{"compound": "barium silver zirconium telluride BaAg2ZrTe4", "space_group": "Cmm2, no. 35", "system": "4 GPa", "method": "MACE-MPA-0 (machine-learned potential)", "remark": "doubtful: it relaxed to a cell whose proportions differ from the given one's by over 8%", "lowest optical phonon at the zone centre (negative if imaginary) [cm⁻¹]": 30.17}
{"compound": "Fe-Pt-Pd compound FePtPd6", "space_group": "P4/mmm, no. 123", "method": "PBEsol", "density of states within about 0.2 eV of the Fermi level [states/eV per atom]": 1.153, "spin polarisation near the Fermi level [%]": -22.51, "largest spin moment on one atom [μB]": 3.246}
{"compound": "NaNbS2", "space_group": "P63/mmc", "method": "PBE", "lattice constant a [Å]": 3.419, "lattice constant c [Å]": 14.26, "density [g/cm³]": 4.140, "mean distance to the nearest neighbour [Å]": 2.589, "shortest distance from Nb to its first shell of neighbours [Å]": 2.512, "longest distance from Nb to its first shell of neighbours [Å]": 2.512, "lab value": "a = 3.336, c = 14.52 Å"}
{"compound": "NiCO3", "space_group": "R-3c, no. 167", "system": "uniaxial strain ∥ [11-20]: +2%", "method": "r2SCAN", "largest spin moment on one atom [μB]": 1.685, "energy relative to the unstrained cell [meV/atom]": 2.521, "uniaxial stress, positive in tension [GPa]": 4.720, "lab value": "NiCO3 (R-3c): ordered moment = 1.9 μB (for Ni, at 4.5 K, by neutron diffraction, on a powder)"}
{"compound": "lithium copper aluminum oxide LiCu3Al4O8", "space_group": "C2, no. 5", "method": "r2SCAN", "remark": "doubtful: it includes the strain energy of another functional's geometry", "energy of formation [eV per atom]": -2.36}
{"compound": "WCoSi4", "space_group": "P4/mmm", "method": "PBEsol", "density of states within about 0.2 eV of the Fermi level [states/eV per atom]": 0.279}
{"compound": "FeCu3", "space_group": "P4/mmm", "system": "+2.4% biaxial strain in the (001) plane, other dimensions held", "method": "PBEsol", "mean distance to the nearest neighbour [Å]": 2.558, "shortest distance from Fe to its first shell of neighbours [Å]": 2.558, "longest distance from Fe to its first shell of neighbours [Å]": 2.579}
{"compound": "chromium tungsten nitride CrWN2", "space_group": "P63/mmc, no. 194", "method": "PBE", "remark": "doubtful", "density [g/cm³]": 11.74, "mean distance to the nearest neighbour [Å]": 2.108, "lattice constant a [Å]": 2.829, "lattice constant c [Å]": 10.78, "mean distance from the W site to its 6 nearest neighbours [Å]": 2.134}
{"compound": "tantalum molybdenum nitride Ta3Mo3N4", "space_group": "P4mm, no. 99", "method": "LAK", "remark": "doubtful: it includes the strain energy of another functional's geometry", "energy of formation [eV per atom]": -0.76}
{"compound": "Cu-Sn compound Cu3Sn", "space_group": "P63/mmc, no. 194", "system": "3 GPa", "method": "PET-OMat-S (machine-learned potential)", "volume [Å³ per atom]": 14.1, "lab value": "Cu3Sn (Cmcm) at ambient pressure: volume = 14.27 Å³/atom (293 K, diffraction)"}
{"compound": "copper sulfide CuS2", "space_group": "Pa-3, no. 205", "system": "starting from the Pbca phase", "method": "PBE+D3(BJ)", "density of states within about 0.4 eV of the Fermi level [states/eV per atom]": 0.482, "energy relative to the Pnnm structure [meV/atom]": -3.42}
{"compound": "AuAlSe2", "space_group": "P3m1", "method": "PBE", "density of states within about 0.2 eV of the Fermi level [states/eV per atom]": 0.159}
{"compound": "βII-Li3VO4", "system": "12 GPa", "method": "HSE06", "theoretical smallest direct gap [eV]": 4.829, "lab value": "Li3VO4 (Pmn21) at ambient pressure: optical gap = 3.87 eV (single crystal, UV-visible transmission edge)"}
{"compound": "cubic Li3Bi", "space_group": "Fm-3m", "method": "PET-OMat-S (machine-learned potential)", "shear modulus (Hill average) [GPa]": 19.58, "Young's modulus (Hill average) [GPa]": 47.41, "elastic constant C11 [GPa]": 36.48, "elastic constant C12 [GPa]": 22.71, "elastic constant C44 [GPa]": 38.12, "Poisson's ratio (Hill average)": 0.210}
{"compound": "NaRb3H4", "space_group": "Pmmm", "system": "-0.5% uniaxial strain along [010]", "method": "HSE06@PBE", "theoretical band gap [eV]": 3.31}
{"compound": "Ru-Co-Sn compound Ru2CoSn", "space_group": "Fm-3m, no. 225", "method": "r2SCAN", "net moment [μB per atom]": 1.00}